r2SCAN+rVV10 run on sapphire (Al2O3) finished: longitudinal sound velocity = 11.0 km/s, transverse sound velocity vt = 6.45 km/s, characteristic Debye temperature Θ = 1043 K; vs observed: longitudinal speed of sound = 10.88 km/s (295 K, Voigt-Reuss-Hill average of measured elastic constants), transverse speed of sound = 6.373 km/s (polycrystal, Lucalox), Debye temperature = 1045 K (α, calorimetric, from low-temperature specific heat)
revPBE+D3 run on monoclinic GaTe (space group C2/m) finished: longitudinal sound velocity = 3.11 km/s, transverse sound velocity vt = 1.82 km/s, characteristic Debye temperature Θ = 187 K; vs observed: Debye temperature = 158 K (monoclinic)
rVV10 run on rock-salt YS (space group Fm-3m) finished: longitudinal sound velocity = 5.72 km/s, transverse sound velocity vt = 2.98 km/s, characteristic Debye temperature Θ = 334 K; vs observed: longitudinal speed of sound = 5.794 km/s (single crystal, isotropic average of ultrasonic single-crystal elastic constants), transverse speed of sound = 3181 m/s, or 3.181 km/s (NaCl type, polycrystal), Debye temperature = 387 K (NaCl structure, from elastic constants)
GGA-PBEsol run on Mg2Si (space group Fm-3m) finished: longitudinal sound velocity = 7.68 km/s, transverse sound velocity vt = 4.82 km/s, characteristic Debye temperature Θ = 572 K; vs observed: Debye temperature = 570 K (from elastic constants, resonant ultrasound)
BEEF-vdW run on GdAgGe (gadolinium silver germanide) (space group P-62m) finished: longitudinal sound velocity = 3.93 km/s, transverse sound velocity vt = 2.28 km/s, characteristic Debye temperature Θ = 268 K
MS2 run on La-Ti-Al compound LaTi2Al20 (space group Fd-3m) finished: longitudinal sound velocity = 7.38 km/s, transverse sound velocity vt = 4.46 km/s, characteristic Debye temperature Θ = 569 K
optB88-vdW run on RbOs2O6 beta-pyrochlore finished: longitudinal sound velocity = 5.87 km/s, transverse sound velocity vt = 3.42 km/s, characteristic Debye temperature Θ = 460 K; vs observed: Debye temperature = 186 K (β-pyrochlore)
r2SCAN+D3 run on LuFe2O4 (space group R-3m) (remark: D3 may have made this false) finished: longitudinal sound velocity = 6.02 km/s, transverse sound velocity vt = 2.97 km/s, characteristic Debye temperature Θ = 433 K
rev-vdW-DF2 run on LiF (space group Fm-3m) finished: longitudinal sound velocity = 7.29 km/s, transverse sound velocity vt = 4.44 km/s, characteristic Debye temperature Θ = 721 K; vs observed: longitudinal speed of sound = 7.2 km/s (298 K), transverse speed of sound = 4.308 km/s (rock salt, 298 K, adiabatic, Hill average from single-crystal constants, ultrasonic pulse), Debye temperature = 730 K (calorimetric, near 0 K, from T^3 law)
optB88-vdW run on BaMn2P2 (barium manganese phosphide) (space group I4/mmm) finished: longitudinal sound velocity = 4.60 km/s, transverse sound velocity vt = 2.75 km/s, characteristic Debye temperature Θ = 334 K; vs observed: Debye temperature = 348 K (ThCr2Si2-type tetragonal, single crystal, calorimetric, low-temperature heat capacity)
LDA run on B3 AlAs finished: longitudinal sound velocity = 5.86 km/s, transverse sound velocity vt = 3.30 km/s, characteristic Debye temperature Θ = 385 K; vs observed: longitudinal speed of sound = 5.7 km/s (approximate, derived from GaAs/AlAs superlattice line frequencies with elastic model, along growth axis, Raman folded acoustic phonons), Debye temperature = 417 K (sphalerite)
r2SCAN+rVV10 run on Yb-In compound YbIn3 (space group Pm-3m) finished: longitudinal sound velocity = 3.41 km/s, transverse sound velocity vt = 2.01 km/s, characteristic Debye temperature Θ = 230 K